DFT results

With r2SCAN+rVV10, we obtain for silver beryllium gallium telluride (AgBeGaTe3) (P2_12_12_1, No. 19) a V/N of 28 Å³ per atom.
Calculations on Nb4Zr2Sc4GeC8 (P2/m, No. 10) with r2SCAN yield a V/N of 14 Å³ per atom.
Calculations on a (001) slab of copper cadmium zinc telluride (CuCdZnTe3) (C2/m, No. 12) with r2SCAN+rVV10 yield a surface energy σ of 0.3 J/m².
Calculations on ZnSiP2 (P-4m2, No. 115) with r2SCAN yield a V/N of 19 Å³ per atom.
With r2SCAN+rVV10, we obtain for MnScCrO8 (Pmmn) a ρ_calc of 2.50 g/cm3 and a cohesive energy of 5.09 eV atom⁻¹.
With r2SCAN, we obtain for Ta4Pt3Te6S8 (P-3) a formation enthalpy of -0.9 eV atom⁻¹.
Calculations on VTa13B4C12 (P-3m1, No. 164) with r2SCAN yield a bulk modulus B0 of 333 GPa.
With r2SCAN, we obtain for intermetallic Ce2Be17 (R-3m, No. 166) a rigidity modulus of 116 GPa and an elastic modulus of 256 GPa.
With r2SCAN+rVV10, we obtain for lithium mercury cadmium sulfide (Li12HgCd5S12) (C2, No. 5) a bulk modulus B0 of 39 GPa.
With r2SCAN+rVV10, we obtain for lithium aluminum vanadium sulfide (Li3AlVS4) (P2_1/m, No. 11) a maximum local moment m_max of 2.47 μB, a magnetization of 0.00 T and a FM stabilisation energy against the most favourable competing order of -6.2 meV per magnetic atom.
With r2SCAN, we obtain for NbHf3Si4As4 (Pmma, No. 51) a formation enthalpy of -0.7 eV atom⁻¹.
Calculations on Pd4AgHg3 (P4/mmm) with r2SCAN yield a bulk modulus B0 of 132 GPa.
With r2SCAN, we obtain for gallium zirconium oxide (Ga2ZrO5) (Cmcm, No. 63) a bulk modulus B0 of 161 GPa.
Calculations on Li2Mg9HfW4O24 (R3) with r2SCAN+U yield a ρ_calc of 6.02 g/cm3 and an energy relative to competing phases of 28 meV atom⁻¹.
Calculations on Na6O(SO4)2 (Fm-3m) with r2SCAN+rVV10 yield a V/N of 13 Å³ per atom.
With r2SCAN, we obtain for intermetallic LiHfPtAl (F-43m, No. 216) a ρ_calc of 10.88 g/cm3 and a cohesive energy of 5.25 eV atom⁻¹.
Calculations on magnesium zinc sulfide (MgZn4S5) (P3m1, No. 156) with r2SCAN+U, scaled to measurement yield a photoluminescence (PL) emission energy of divalent manganese from r2SCAN with a Hubbard U correction of 1.88 eV.
With r2SCAN, we obtain for KCo4Al2As2 (P4/mmm) a magnetization M of 0.0 μB/atom.
Experimentally, In4Sn3O12 (alloy, R-3) has an optical gap of 3.8 eV (film, UV absorption edge). Experimentally, In4Sn3O12 (rhombohedral, fluorite-related, R-3) has a density of 7.3 g/cm³ (theoretical (X-ray) density). With HSE06, we obtain for In4Sn3O12 (P-1) a theoretical min. direct gap of 2.86 eV, a theoretical band gap including spin-orbit coupling of 2.83 eV, a ρ_calc of 7.27 g/cm3 and an energy relative to competing phases of 46 meV atom⁻¹.
Calculations on Ca2HfTiO6 (R-3) with r2SCAN yield a V/N of 13 Å³ per atom.
With r2SCAN, we obtain for half-Heusler BiCoZr a formation enthalpy of -0.4 eV atom⁻¹.
Calculations on intermetallic Ta8InBi (I4mm, No. 107) with r2SCAN+rVV10 yield a V/N of 20 Å³ per atom.
Calculations on hexagonal TiZnO3 with the study of doping limits (r2SCAN, against HSE06's band edges) yield an n-type dopability limit below the conduction-band minimum (CBM) of 0.74 eV and an E_pin(p-type) − E_VBM of 2.01 eV.
Calculations on CuTl2AsO4 (P2_1, No. 4) with r2SCAN yield a formation enthalpy of -1.1 eV atom⁻¹.
Calculations on SrCu2SiSe4 (P21212) with r2SCANh yield a V/N of 23 Å³ per atom.
With r2SCAN, we obtain for Fe4AlSi3 (P4/mmm) a V/N of 10 Å³ per atom.
With r2SCAN, we obtain for Ti2Ru2Pt2Al (I4/mmm) a formation enthalpy of -0.9 eV atom⁻¹.
Calculations on potassium copper platinum sulfide (KCuPtS3) (P-31m, No. 162) (pair: Cu Pt) with PET-MAD scaled to r2SCAN, in a cluster expansion on structures that the potential relaxed and DFT didn't yield an antisite fraction at 1000 K (MLIP cluster expansion scaled to DFT) of 0.0 % and an ordering energy from an MLIP-based cluster expansion, scaled to DFT of 179 meV atom⁻¹.
With r2SCAN+rVV10, we obtain for the (10-2) surface of RaCO3 (P21/m) a surface energy σ of 0.7 J/m².
Calculations on In15SnSi7O40P (Pm, No. 6) with r2SCANh yield a theoretical band gap including spin-orbit coupling of 1.59 eV, a ρ_calc of 4.90 g/cm3 and an energy relative to competing phases of 97 meV atom⁻¹.
With r2SCAN+rVV10, we obtain for SeO2 (P2_12_12_1, No. 19) a magnetization M of 0.0 μB/atom.
With r2SCAN, we obtain for a (021) slab of magnesium tantalum molybdenum nitride (Mg2Ta2Mo3N8) (Cmcm, No. 63) a surface energy σ of 2.6 J/m².